Computed values

Crystal  Space group  experimental value  Method  Result
YBi2  Cmce  -  PET-MAD-S 1.6 (machine-learned potential)  bulk modulus 55 GPa
perovskite cesium cadmium fluoride  -  shear modulus 28.04 GPa (perovskite (cubic), 298 K, Hill average from single-crystal constants, ultrasonic pulse), C11 107.8 GPa (elastic wave velocities), C12 40.5 GPa (elastic wave velocities), C44 25 GPa (elastic wave velocities)  r²SCAN  shear modulus (Hill average) 28.82 GPa; Young's modulus (Hill average) 75.43 GPa; elastic constant C11 118.5 GPa; elastic constant C12 39.41 GPa; elastic constant C44 23.27 GPa